Computed values

| crystal | space group | case | functional | result | experiment |
|---|---|---|---|---|---|
| cubic cadmium rhodium selenide (CdRh2Se4) | Fd-3m | - | r²SCAN+rVV10 | magnetic moment 0.0 μB per atom | - |
| tetragonal barium iron germanide (BaFe10Ge5) | P4/m | - | DFT (r2SCAN) | magnetic moment 1.6 μB per atom | - |
| CuNiMn2S4 | I-42m | - | DFT (r2SCAN) | density 3.96 g/cm^3; signed distance to the hull of all other phases (positive above) 30 meV/atom; cohesive energy 4.08 eV/atom | - |
| tetragonal Zr-Ag-Al compound Zr2Ag2Al | I4/mmm | - | DFT (r2SCAN) | density 7.44 g/cm^3; signed distance to the hull of all other phases (positive above) 36 meV/atom; cohesive energy 4.38 eV/atom; density of states at the Fermi level 0.54 per eV per atom | - |
| hexagonal Ba-Mg-Au compound Ba3MgAu5 | P-62m | - | DFT (r2SCAN) | magnetic moment 0.0 μB per atom | - |
| (211)-oriented full-Heusler Ru2VGe surface | - | - | DFT (r2SCAN) | γ_surf 2.1 J m⁻² | - |
| trigonal manganese beryllium phosphide (MnBe2P2) | P-3m1 | - | r²SCANh | calculated band-gap energy 0.7 eV | - |
| Sn2(BF4)F3 | P3m1 | no spin | r²SCAN+rVV10 | cell volume per atom 17 Å3/atom | Sn2(BF4)F3 (P21/c): volume 16.80 Å³/atom (diffraction) |